DFT results

monoclinic Si6CSn2Ge3 in C2 by SevenNet-0 (machine-learned potential) (remark: without LO-TO splitting) → highest-frequency Γ mode without LO–TO splitting 571 1/cm
monoclinic HgZn2SbI3 in Pm by PET-OMAD-S (machine-learned potential) (remark: without LO-TO splitting) → highest-frequency Γ mode without LO–TO splitting 221 1/cm
monoclinic strontium orthogermanate in P21/m, at 6 GPa by PBEsol (remark: without LO-TO splitting) → highest-frequency Γ mode without LO–TO splitting 757 1/cm
cubic Ag3AsSe4 in P-43m by HSE06 (remark: without LO-TO splitting) → highest-frequency Γ mode without LO–TO splitting 265 1/cm
Fe2CrCSn in P4/mmm, -3% uniaxial strain along [001] by PET-OMat-S (machine-learned potential) (remark: without LO-TO splitting) → highest-frequency Γ mode without LO–TO splitting 728 1/cm
trigonal Al3Ga2InSb6 in P3m1, -2% biaxial strain in the (11-20) plane by PBEsol (remark: without LO-TO splitting) → highest-frequency Γ mode without LO–TO splitting 331 1/cm
cubic AlNiCrTi in F-43m, +1.2% uniaxial strain along [001] by r2SCAN (remark: without LO-TO splitting) → highest-frequency Γ mode without LO–TO splitting 321 1/cm
huanzalaite (magnesium tungstate), +2.25% shear strain between [100] and [010] by PBEsol (remark: without LO-TO splitting) → highest-frequency Γ mode without LO–TO splitting 903 1/cm; vs experiment: unstrained MgWO4 (P2/c): highest zone-centre phonon 917 cm⁻¹ (Raman spectroscopy)
cubic CuRuNb2 in Fm-3m by PBEsol (remark: without LO-TO splitting) → highest-frequency Γ mode without LO–TO splitting 169 1/cm
tetragonal SnZn3S4 in P4/mmm by HISS (remark: without LO-TO splitting) → highest-frequency Γ mode without LO–TO splitting 314 1/cm
monoclinic ordered Ga0.5Sc0.5N in C2/m by r2SCAN (remark: without LO-TO splitting) → highest-frequency Γ mode without LO–TO splitting 718 1/cm
monoclinic SnLiCsBr4Cl2 in C2, -2% biaxial strain in the (001) plane by HSE06 (remark: without LO-TO splitting) → highest-frequency Γ mode without LO–TO splitting 298 1/cm
cubic RhRuReGe in F-43m by PBEsol (remark: without LO-TO splitting) → highest-frequency Γ mode without LO–TO splitting 156 1/cm
monoclinic Cd2Sn2Se3Te in Pm, on the lattice of Zn2Cd2Se3Te by PBEsol (remark: without LO-TO splitting) → highest-frequency Γ mode without LO–TO splitting 150 1/cm
cubic PtRuZrSc in F-43m by HSE06 (remark: without LO-TO splitting) → highest-frequency Γ mode without LO–TO splitting 249 1/cm
NaLuO2 in P63/mmc by r2SCAN (remark: without LO-TO splitting) → highest-frequency Γ mode without LO–TO splitting 519 1/cm
InAl3PSb3 in Pmm2 by HSE06 (remark: without LO-TO splitting) → highest-frequency Γ mode without LO–TO splitting 378 1/cm
β-CuPd, -0.5% biaxial strain in the (111) plane by PET-OMAD-S (machine-learned potential) (remark: without LO-TO splitting) → highest-frequency Γ mode without LO–TO splitting 227 1/cm
BaSbAsO6 in P312, at 16 GPa by SevenNet-l3i5+D3(BJ) (machine-learned potential) (remark: without LO-TO splitting) → highest-frequency Γ mode without LO–TO splitting 761 1/cm
hexagonal AlMo2WC2 in P63/mmc by SevenNet-0 (machine-learned potential) (remark: without LO-TO splitting) → highest-frequency Γ mode without LO–TO splitting 586 1/cm
monoclinic NiV in P21/m, +1.6% uniaxial strain along [010] by HSE12s (remark: without LO-TO splitting) → highest-frequency Γ mode without LO–TO splitting 293 1/cm
B19 MoIr in Pmma, +2% biaxial strain in the (001) plane, other dimensions held by HSE06 (remark: doubtful: differences from other cells or methods may come from unequal k-meshes, smearings or other settings; without LO-TO splitting) → highest-frequency Γ mode without LO–TO splitting 208 1/cm
hexagonal AlB2N3 in P63mc, -1.5% biaxial strain in the (0001) plane by r2SCAN (remark: without LO-TO splitting) → highest-frequency Γ mode without LO–TO splitting 1267 1/cm
tetragonal IrBaGe in P4/nmm, -1.5% biaxial strain in the (001) plane by SevenNet-0 (machine-learned potential) (remark: without LO-TO splitting) → highest-frequency Γ mode without LO–TO splitting 232 1/cm